DFT-PBEsol run on rhombohedral C5Hf2Ti2W (space group R3m), +1.5% [1-100] uniaxial strain finished: computed Eg = 0.00 eV
DFT-PBEsol run on orthorhombic AuPb2Sn2 (space group Aea2) finished: computed Eg = 0.00 eV
r2SCAN+rVV10 run on trigonal ordered Zr0.5Hf0.5O2 (space group P-3m1) finished: computed Eg = 4.64 eV
DFT-PBE run on orthorhombic Cd2S3Sn2Te (space group Pmmm), with the lattice vectors of Pb2Sn2S3Te finished: computed Eg = 0.00 eV
PBE+SOC run on hexagonal GePd6Si2 (space group P-62m), +3% biaxial strain parallel to (0001) finished: computed Eg = 0.00 eV
HSE06@PBE run on tetragonal Al2LaO6Y (space group I-42m), under an applied pressure of 3 GPa finished: computed Eg = 5.47 eV
RPBE run on PbSi6C7 (space group R3m), -0.5% biaxial strain in the (0001) plane finished: computed Eg = 0.00 eV
DFT-PBEsol run on cubic AlIr3 (space group Pm-3m), with the lattice vectors of Ir3In finished: computed Eg = 0.00 eV
HSE06@PBE run on rhombohedral Li2NbO6Ta (space group R-3), +0.8% [0001] uniaxial strain (remark: doubtful: the k-points may have missed a band edge, or a crossing of bands) finished: computed Eg = 4.90 eV
DFT-PBEsol run on wurtzite GaP (space group P63mc) finished: computed Eg = 1.20 eV; vs measured: GaP (P63mc): band gap 2.19 eV (nanostructure, film, 10 K, photoluminescence excitation)
PBE+D3(BJ) run on hexagonal SSeW (space group P-6m2) finished: computed Eg = 0.83 eV; vs measured: SSeW (P3m1): optical gap 1.9 eV (film, 1 layer, 0 K, photoluminescence)
DFT (LDA) run on tetragonal HfO2 (space group P42/nmc), -1.5% [001] uniaxial strain finished: computed Eg = 4.36 eV; vs measured: unstrained HfO2 (phase not stated): band gap 5.8 eV (approximate)